Calculated properties

With PBEsol+SOC, we obtain for Co3Ni2Ag (space group P4/mmm, no. 123) a net moment of 1.1 μB/atom. Calculations on NiCoZrSi2 (space group I-4m2, no. 119) (+2% strain applied along the [001] axis) with OFR2 yield a net moment of 0.2 μB/atom. With r2SCAN+rVV10, we obtain for Pt2RuV (space group P4/mmm, no. 123) (remark: doubtful) a net moment of 0.1 μB/atom. With PBEsol, we obtain for GaZnMn (space group P4/nmm, no. 129) a net moment of 0.8 μB/atom. With r²SCAN, we obtain for AlCo2Hf (space group I4/mmm, no. 139) a net moment of 0.2 μB/atom. Measurements on AlCo2Hf (Heusler) find a saturation moment per atom of 0.205 μB. With vdW-DF, we obtain for CoFeTiSi (space group F-43m, no. 216) (under biaxial strain of -0.75% in the (001) plane) a net moment of 0.2 μB/atom. In experiments on unstrained CoFeTiSi (F-43m), the saturation moment per atom is 0.3108 μB (magnetometry). With r²SCAN, we obtain for ErMn2Si2 (space group I4/mmm) a net moment of 1.4 μB/atom. Calculations on PtCoF6 (space group R-3, no. 148) (under an applied pressure of 3 GPa) with HSE06 yield a net moment of 0.4 μB/atom. Calculations on NiWO4 (space group P2/c) with BLYP+U (remark: not the ground state) yield a net moment of 0.3 μB/atom. Calculations on AlCu2Mn (space group Fm-3m, no. 225) (in the unit cell of MnNi2Al) with r²SCAN yield a net moment of 0.9 μB/atom. As measured, unstrained AlCu2Mn (Fm-3m) has a saturation moment per atom of 1.02 μB (0 K). With PBEsol+U, we obtain for Ru2Gd (space group Fd-3m, no. 227) (in the unit cell of GdFe2) a net moment of 0.0 μB/atom. In experiments on unstrained Ru2Gd (MgZn2 type, P63/mmc), the saturation moment per atom is 2.1 μB (0 K). With r2SCAN+rVV10, we obtain for Ga2InNi3Fe3Nb3 (space group Imm2, no. 44) a net moment of 0.5 μB/atom. With optPBE-vdW, we obtain for InCoMn2 (space group F-43m, no. 216) (under biaxial strain of -1% in the (111) plane) (remark: not the ground state) a net moment of 2.0 μB/atom. In the lab, unstrained InCoMn2 (F-43m) shows a saturation moment per atom of 0.475 μB (polycrystal, 5 K, SQUID). Calculations on Heusler GaCo2Ta (under biaxial strain of -3.6% in the (001) plane) with r²SCAN yield a net moment of 0.5 μB/atom. Calculations on Co2Mn3O8 (space group P63mc) with BEEF-vdW (remark: not the ground state) yield a net moment of 0.8 μB/atom. With r²SCAN, we obtain for SnMnNa2S4 (space group I-4, no. 82) (under biaxial strain of +3% in the (001) plane) a net moment of 0.0 μB/atom. With HSE06, we obtain for full-Heusler GaCo2Fe (under uniaxial strain of +1.5% in the [111] direction, other dimensions fixed) a net moment of 1.6 μB/atom. Measurements on unstrained GaCo2Fe (Fm-3m) find a saturation moment per atom of 1.29 μB. With r2SCAN+D3(BJ), we obtain for Pt2TiSe4Te2 (space group P-3m1, no. 164) (+1% strain applied along the [11-20] axis) a net moment of 0.0 μB/atom. Calculations on Sn2Ni2BaO7 (space group I4/mmm, no. 139) with PBEsol+U (remark: not the ground state) yield a net moment of 0.3 μB/atom. Calculations on ThCr2Si2-type LaCo2P2 (space group I4/mmm) (at 6 GPa) with r²SCAN yield a net moment of 0.3 μB/atom. Experimentally, LaCo2P2 (I4/mmm) at ambient pressure has a saturation moment per atom of 0.16 μB. Calculations on CoRhFeSi (space group F-43m, no. 216) (+2% strain applied along the [001] axis) with LDA yield a net moment of 1.1 μB/atom. With HISS, we obtain for D03 Fe3Ga (space group Fm-3m) a net moment of 2.2 μB/atom. Calculations on MnC4 (space group Pnnm, no. 58) (in the unit cell of MnB4) with PBEsol yield a net moment of 0.2 μB/atom. Calculations on Al2Mn (space group P6/mmm, no. 191) with TM (remark: not the ground state) yield a net moment of 0.6 μB/atom.